* In2W3O12 (space group Pm): r2SCAN formation energy -2.1 eV/atom
* intermetallic Ti$_{2}$W$_{3}$Re$_{2}$Os (space group R-3m, no. 166): Meep, on r2SCAN wire grid polariser extinction ratio (ER) at 365 nm 46.6 dB, WGP transmittance T at λ = 365 nm 60 %
* Ba2GeP2N6 (space group C2221): r2SCAN+rVV10 B$_{0}$ 124 GPa
* mercury zinc tin telluride (HgZnSnTe$_{4}$) (space group I-4, no. 82), temperature: 600, carriers: electrons, doping: 19: strained cells' stresses (r2SCAN+rVV10) longitudinal modulus used as AMSET input 50 GPa
* Hg3As4O8 (space group P21/c): r2SCAN+rVV10 crystal density 5.92 g/cm^3, formation energy with respect to competing phases 97 meV/atom, cohesive energy per atom 3.45 eV/atom
* monoclinic RbAsS2 (space group C2/c, No. 15): r2SCAN+rVV10 formation energy -0.7 eV/atom
* indium vanadate (space group Cmcm, no. 63): HSE06 calculated E$_{gap}$ 4.7 eV
* iron cobalt silicide (FeCoSi$_{2}$) (space group P2$_{1}$, no. 4), (102) facet: r2SCAN work function Φ 4.6 eV
* Ba$_{4}$Bi$_{2}$CdO$_{12}$Zn (space group R-3m, no. 166): r2SCAN+rVV10 modulus of rigidity 53 GPa, Young's modulus 137 GPa
* Pb2TiO4 (space group P42/mbc): DD-r2SCANH with spin-orbit coupling E$_{g}$^dir − E$_{g}$ (DD-r2SCANH) 0.11 eV
* CsDySb2Te5 (space group Pnma): r2SCAN+rVV10 (remark: 4f moments left out) magnetic moment per atom 0.0 μB per atom
* hafnium aluminum carbide (Hf$_{4}$Al$_{4}$C$_{7}$) (space group P-3m1, no. 164), spin-orbit: if heavy: Ziman's formula (on r2SCAN's electron-phonon coupling, with PBEsol's spin-orbit correction) relative increase in electron-phonon resistivity with temperature at 300 K in r²SCAN (spin-orbit correction included, if any) 0.495 % per K
* BMgO$_{3}$Rb (space group P2$_{1}$3, no. 198): r2SCAN magnetic moment per atom 0.0 μB per atom
* magnesium tin nitride (space group I-42d, no. 122): r2SCAN+rVV10 formation energy -0.5 eV/atom
* MgZn2-type ScTc$_{2}$: linear response in r2SCAN electron-phonon coupling strength 1.70
* HgS (space group C2/c): HSE06 calculated minimum direct band gap 2.47 eV [experiment: HgS (P3221): band gap = 2.0 eV]